Simulation summary

Ca₂Pt₂Ga (space group Immm) by HSE -> ΔHf -1.0 eV per atom
gallium diiodide (space group C2/m) by HSE06+D3(BJ) -> ΔHf -0.8 eV per atom
Au₃Ni (space group P6₃/mmc) by r²SCAN -> ΔHf 0.1 eV per atom
defect chalcopyrite CdAl2S4 (space group I-4) by GGA-PBEsol -> ΔHf -1.0 eV per atom
cesium dichlorobromide (space group P6₃/mmc) by PET-MAD-S 1.6 (machine-learned potential) (remark: doubtful: it relaxed to a cell whose proportions differ from the given one's by over 8%) -> ΔHf -1.3 eV per atom
Sn₄Si₃GeSe₁₂ (space group P1) by rVV10 -> ΔHf -0.4 eV per atom
Mg4SSe2Te (space group R3m) by GGA-PBEsol -> ΔHf -1.1 eV per atom
lead bismuth oxyiodide (space group I4mm) by AM05 -> ΔHf -1.1 eV per atom
Hf₃NbRh₂ (space group P4/mmm) by HSE -> ΔHf -0.7 eV per atom
Na₃Br₂Cl (space group Cmcm) by SevenNet-l3i5 (machine-learned potential) -> ΔHf -1.7 eV per atom
Mg₃Al₃Sb₃SO₂ (space group Cm) by r²SCAN+D3(BJ) (remark: doubtful: the cell's symmetry or starting geometry may have kept it from a lower structure) -> ΔHf -1.1 eV per atom
rhombohedral potassium niobate (space group R3m) by LDA -> ΔHf -2.9 eV per atom; vs experiment: KNbO3 (orthorhombic perovskite, Amm2): formation enthalpy -1336 kJ/mol, or -2.769 eV/atom (powder, 298 K, oxide melt solution calorimetry with thermochemical cycle)